{"formula": "Ba3Al2ZrO8", "sg": "P-3m1, trigonal", "xc": "r²SCAN", "Al–O nearest-neighbor distance [Å]": 1.70, "Zr–O nearest-neighbor distance [Å]": 2.10, "Ba–O nearest-neighbor distance [Å]": 2.40}
{"formula": "Na2GeTeS4", "sg": "I-4", "xc": "r²SCAN", "EFG tensor eigenvalue Vzz for Ge [×10²¹ V/m²]": -0.137, "EFG asymmetry parameter η at the Ge site": 0.00, "magnitude of the Ge quadrupole coupling constant [MHz]": 0.651, "Ge NQR frequency ν_NQR (highest line) [MHz]": 0.109, "EFG tensor eigenvalue Vzz for Te [×10²¹ V/m²]": -131, "EFG asymmetry parameter η at the Te site": 0.00}
{"formula": "BaPdSn2", "sg": "R-3m, rhombohedral", "xc": "r²SCAN", "Fermi-level DOS including spin-orbit effects [per eV per atom]": 0.36}
{"formula": "Cu8Ag", "sg": "Immm", "xc": "r²SCAN", "shortest Cu–Cu bond length [Å]": 2.51, "shortest Ag–Ag bond length [Å]": 2.61}
{"formula": "CaCu4ZnGa2", "sg": "R-3m", "xc": "r²SCAN", "EFG tensor eigenvalue Vzz for Ca [×10²¹ V/m²]": -0.62, "EFG asymmetry parameter η at the Ca site": 0.00, "magnitude of the Ca quadrupole coupling constant [MHz]": 0.610, "Ca NQR frequency ν_NQR (highest line) [MHz]": 0.131, "EFG tensor eigenvalue Vzz for Zn [×10²¹ V/m²]": -0.10, "EFG asymmetry parameter η at the Zn site": 0.00}
{"formula": "SrNi2S3", "sg": "P41212", "xc": "r2SCAN+SOC", "magnitude of the valence-band spin splitting [meV]": 0.00, "conduction-band spin splitting [meV]": 1}
{"formula": "Fe3Pd", "sg": "P4/mmm, tetragonal", "xc": "r²SCAN", "Fe 3d electron count per atom (filled states)": 6.7, "iron 3d band centre (filled states only, Fermi level at zero) [eV]": -2.97, "Pd 4d electron count per atom (filled states)": 9.3, "palladium 4d band centre (filled states only, Fermi level at zero) [eV]": -3.84}
{"formula": "Hf4MoAl3", "sg": "P4/mmm, tetragonal", "xc": "r²SCAN", "remark": "elastically unstable", "volumetric mass density [g/cm3]": 9.98}
{"formula": "A15 Zr3Au", "xc": "r²SCAN", "shortest Zr–Zr bond length [Å]": 2.75, "Zr–Au nearest-neighbor distance [Å]": 3.08}
{"formula": "Mg5ZrPd4", "sg": "P4/mmm", "xc": "r²SCAN", "average Bader volume per Mg atom [Å³]": 5.9, "average Bader volume per Zr atom [Å³]": 33.0, "average Bader volume per Pd atom [Å³]": 27.0}
{"formula": "C14H11DyN2O11", "sg": "P-1, triclinic", "xc": "r2SCAN+rVV10", "H–O nearest-neighbor distance [Å]": 0.97, "H–C nearest-neighbor distance [Å]": 1.08, "C–O nearest-neighbor distance [Å]": 1.22, "N–C nearest-neighbor distance [Å]": 1.33, "shortest C–C bond length [Å]": 1.38, "Dy–O nearest-neighbor distance [Å]": 2.34}
{"formula": "BaPd(PO4)2", "sg": "R-3", "xc": "r²SCAN", "Ba 5p electron count per atom (filled states)": 6.0, "barium 5p band centre (filled states only, valence band top at zero) [eV]": -10.23, "Pd 4d electron count per atom (filled states)": 7.8, "palladium 4d band centre (filled states only, valence band top at zero) [eV]": -3.54, "P 3p electron count per atom (filled states)": 1.1, "phosphorus 3p band centre (filled states only, valence band top at zero) [eV]": -4.98}
{"formula": "FrLiCm2O4", "sg": "Cmcm, orthorhombic", "xc": "r²SCAN", "size of the spin moment μS per curium atom with spin-orbit interaction included [μB]": 6.15}
{"formula": "NdCu9Al2", "sg": "I41/amd, tetragonal", "xc": "r²SCAN", "volume-normalized absorption cross section of a small nanosphere in water (400–700 nm) [μm²/μm³]": 24, "volume-normalized absorption cross section of a small nanosphere in water (700–1350 nm) [μm²/μm³]": 2.5}
{"formula": "RaSr3Sn4O12", "sg": "Amm2", "xc": "r²SCAN", "cell volume per atom [Å^3/atom]": 14}
{"formula": "KTl2AcBr6", "sg": "P21/c, monoclinic", "xc": "r2SCAN+rVV10", "EFG tensor eigenvalue Vzz for Ac [×10²¹ V/m²]": -3.30, "EFG asymmetry parameter η at the Ac site": 0.65}
{"formula": "(NH4)2Pt(C2O4)2·2H2O", "sg": "P21/c, monoclinic", "xc": "r2SCAN+rVV10", "E_coh (SOC) [eV/atom]": 4.43}
{"formula": "SrRh2Cu4", "sg": "I4/mmm, tetragonal", "xc": "r²SCAN", "maximum ρλ over the transport axes [×10⁻¹⁶ Ω m²]": 14.3, "spin polarization of the current [%]": 10}
{"formula": "C13H9Cu2N3O4", "sg": "Pc, monoclinic", "xc": "r2SCAN+rVV10", "N 2p electron count per atom (filled states)": 3.5, "nitrogen 2p band centre (filled states only, valence band top at zero) [eV]": -5.25, "H 1s electron count per atom (filled states)": 0.6, "hydrogen 1s band centre (filled states only, valence band top at zero) [eV]": -6.74}
{"formula": "NaBa3Sm3Si6O20", "sg": "Ama2, orthorhombic", "xc": "r²SCAN", "remark": "4f levels left out", "convex hull distance ΔE_hull [meV atom⁻¹]": 0.0, "volumetric mass density [g/cm3]": 4.62}
{"formula": "La2Ir2In", "sg": "Immm, orthorhombic", "xc": "r²SCAN", "Fermi-level DOS including spin-orbit effects [per eV per atom]": 0.77}
{"formula": "Pd12PtSb3", "sg": "P4/mmm, tetragonal", "xc": "r²SCAN", "average QTAIM charge of Pd [e]": -0.14, "average QTAIM charge of Pt [e]": -0.31, "average QTAIM charge of Sb [e]": 0.68}
{"formula": "CoMnS2", "sg": "P-4m2, tetragonal", "xc": "r2SCAN+rVV10", "magnetic moment [μB per atom]": 0.5}
{"formula": "Rh2InP", "sg": "Pmmn, orthorhombic", "xc": "r²SCAN", "maximum ρλ over the transport axes [×10⁻¹⁶ Ω m²]": 22.1}
{"formula": "Nb4InSiC2", "sg": "P-6m2", "xc": "r²SCAN", "average QTAIM charge of Nb [e]": 1.29, "average QTAIM charge of In [e]": -0.53, "average QTAIM charge of Si [e]": -0.91, "average QTAIM charge of C [e]": -1.86}
{"formula": "LaRu3Si2", "sg": "P6/mmm", "xc": "r²SCAN", "spectral position of the reflectivity minimum [nm]": 520, "reflectivity at the dip wavelength [%]": 45}
{"formula": "Ba2TaMoN5", "sg": "Cmc21", "xc": "r²SCAN", "N 2p electron count per atom (filled states)": 4.2, "nitrogen 2p band centre (filled states only, valence band top at zero) [eV]": -2.23}
{"formula": "Nd2AlO3N", "sg": "I4mm, tetragonal", "xc": "r²SCAN", "average electron effective mass [m_0]": 0.35}
{"formula": "NbV6Mo", "sg": "Amm2, orthorhombic", "xc": "r²SCAN", "remark": "metallic, and in good metals electrons carry most of the heat", "electronic heat conductivity λe at room temperature by the Wiedemann–Franz–Lorenz law [W/m-K]": 17, "bulk modulus divided by modulus of rigidity": 3.19, "longitudinal elastic wave velocity (vl) [km/s]": 5.57, "shear sound velocity [km/s]": 2.62, "average elastic wave velocity vm [km/s]": 2.95, "Debye temperature [K]": 361, "lower limit of lattice thermal conductivity [W/m-K]": 1.0}
{"formula": "C14H20O6", "sg": "P-1, triclinic", "xc": "r2SCAN+rVV10", "bulk modulus divided by modulus of rigidity": 2.51, "longitudinal elastic wave velocity (vl) [km/s]": 3.62, "shear sound velocity [km/s]": 1.85, "average elastic wave velocity vm [km/s]": 2.07, "Debye temperature [K]": 299, "lower limit of lattice thermal conductivity [W/m-K]": 0.96}
{"formula": "Al2Te2Se", "sg": "Imm2, orthorhombic", "xc": "r2SCAN+rVV10", "convex hull distance ΔE_hull [meV atom⁻¹]": 22, "cohesive energy Ec [eV/atom]": 3.71, "volumetric mass density [g/cm3]": 4.33, "formation energy with SOC [eV/atom]": -0.660}
{"formula": "NbPtGe", "sg": "Pnma, orthorhombic", "xc": "r²SCAN", "calculated band gap in the presence of spin-orbit coupling [eV]": 0.00, "expt.": "band gap = 0 eV (metallic, no gap)"}